Calculated properties

## TmPtP [P-6m2], (11-20) surface, 4.1 Å film
PBEsol results
avg. NN distance rNN: 2.482 Å
slab thickness between the outermost nuclei: 2.385 Å
minimum atomic pair distance r_min: 2.315 Å

## Ra2ScPtO6 [Fm-3m], neutral O vacancy, 40-atom cell
LDA results
DOS near EF (about ±0.4 eV): 0.543 states/eV per atom

## MgSc2Sn2 [P4/mbm]
PBEsol results
DOS near EF (about ±0.4 eV): 0.523 states/eV per atom

## hexagonal VMo2CrN4 [P-6m2, No. 187]
r2SCAN results
DOS near EF (about ±0.2 eV): 0.455 states/eV per atom

## rhombohedral SrRu2IrGa4 [R-3m, No. 166], Ni at the Ir position, substituted fraction x = 1/4
PBEsol results
substitution energy: -0.08 eV

## rhombohedral InGa6P7 [R3m, No. 160], neutral In-on-P antisite defect (site 4 of 7), 42 atoms/cell
r2SCAN+D4 results
remark: doubtful: the moment doesn't fit the electron count, so bands are partly filled on this k-mesh
net spin magnetisation per cell: 1.556 Bohr magnetons
maximum atom-resolved spin moment: 0.178 Bohr magnetons

## NiWO4 [P21/c], (010) surface, 4.7 Å film
BEEF-vdW results
remark: doubtful: it includes the strain energy of another functional's geometry
specific surface energy: 0.47 J m-2

## triclinic SnGe3Si [P1, No. 1], neutral Ge vacancy (next to 4 Sn), 30-atom cell, chemical potentials of the pure elements
r2SCAN results
formation energy: 1.18 eV

## NbGaF6 [Fm-3m], (001) surface, 9.0 Å film
PBEsol results
ionisation energy: 7.47 eV

## LiSrP [P-6m2], Bi substituting for Sr, 1 in 8
r2SCAN results
cell parameter a: 4.262 Å
unit-cell parameter c: 4.237 Å
relative change in volume per atom: -0.619 %

## orthorhombic MgOsO4 [Cmmm, No. 65], (010) surface, 6.5 Å slab
HSE12+SOC results
remark: doubtful: it includes the strain energy of another functional's geometry
specific surface energy: 0.67 J m-2

## hexagonal vanadium(II) sulfide (VS) [P-6m2, No. 187], neutral interstitial B atom, 36 atoms/cell
r2SCAN results
DOS near EF (about ±0.4 eV): 0.684 states/eV per atom

## Zn2SiO4 [I-42m]
PBEsol results
heat of formation: -2.08 eV/atom
lab value: Zn2SiO4 (willemite, R-3): formation enthalpy = -1636.5 kJ/mol (298 K)

## tetragonal MgCdHg6S8 [P-42m, No. 111], neutral Cd-on-Hg antisite defect (site 1 of 3), 32-atom cell, chemical potentials of the pure elements
PBEsol results
formation energy: -0.89 eV

## orthorhombic Zr2PtSi2 [Immm, No. 71], (100) surface, 5.7 Å slab
HSE12 results
DOS near EF (about ±0.2 eV): 0.439 states/eV per atom

## Ni4CuAl5 [P4/mmm], (110) surface, 8.2 Å film
r2SCAN results
remark: doubtful
DOS near EF (about ±0.2 eV): 0.427 states/eV per atom

## wolframite-type nickel(II) molybdate, Ca at the Mo position, Ca doping level: 25%
r2SCAN results
remark: not the ground state
cell parameter a: 4.509 Å
lattice parameter b: 5.451 Å
unit-cell parameter c: 5.108 Å
average of the 6 shortest interatomic distances from the doping site: 2.265 Å
relative change in volume per atom: -0.416 %

## monoclinic ZrSn3S7Se [Pm, No. 6], 2D sheet, 2 ML
HISS results
theoretical minimum direct band gap: 2.026 eV
harmonic mean of the directional hole effective masses: 0.334 m_e

## YbAl2Si2 [P-3m1]
PBEsol results
volume: 19.5 Å^3/atom

## rhombohedral Ti2CAs [R-3m, No. 166], (11-20) surface, 7.9 Å slab
r2SCAN results
DOS near EF (about ±0.2 eV): 0.361 states/eV per atom

## CrB-type YGe
r2SCAN results
cell parameter a: 4.285 Å
lattice parameter b: 10.73 Å
unit-cell parameter c: 3.954 Å
D_calc: 5.901 g/cm^3
avg. NN distance rNN: 2.828 Å
minimum atomic pair distance r_min: 2.686 Å
lab value: a = 4.262, b = 10.694, c = 3.941 Å (powder, diffraction, on the paper's own axes)

## triclinic CuFeBr3I [P1, No. 1]
r2SCAN+rVV10 results
maximum atom-resolved spin moment: 3.756 Bohr magnetons

## rhombohedral LaZnAsN [R3m, No. 160]
PBEsol results
compression modulus: 79 GPa

## rhombohedral Y4SeS2 [R-3m, No. 166], (11-20) surface, 7.7 Å slab
PET-OMAD-S (machine-learned potential) results
specific surface energy: 1.07 J m-2

## cubic KAg3ZrSe4 [P-43m, No. 215]
LDA results
heat of formation: -0.68 eV/atom

## monoclinic Ga4Al3N5P2 [Cm, No. 8], Hg at the Ga position (site 3 of 4), substituted fraction x = 1/8
r2SCAN+D3(BJ) results
substitution energy: 3.51 eV

## monoclinic Ti2Br3ClI2 [Pm, No. 6]
rev-vdW-DF2 results
mean bond length at the Br site for 2-fold coordination: 2.575 Å
mean bond length at the Cl site for 2-fold coordination: 2.395 Å

## trigonal YZr3C2S2 [P3m1, No. 156]
PET-MAD-S 1.6 (machine-learned potential) results
compression modulus: 138 GPa

## tetragonal SrCa2Al [P4/mmm, No. 123], (110) surface, 10.7 Å slab
r2SCAN results
workfunction: 2.74 eV

## NaCP [Pmmn]
r2SCAN results
D_calc: 1.576 g/cm^3
avg. NN distance rNN: 1.906 Å
mean P NN distance: 1.577 Å

## MgSc4Cu5 [P4/mmm], neutral Sc vacancy (site 1 of 2), 40-atom cell, from the pure elements
PET-OMat-S (machine-learned potential) results
formation energy: 2.25 eV

## Pt5NiCu6 [Immm]
PBEsol results
heat of formation: -0.09 eV/atom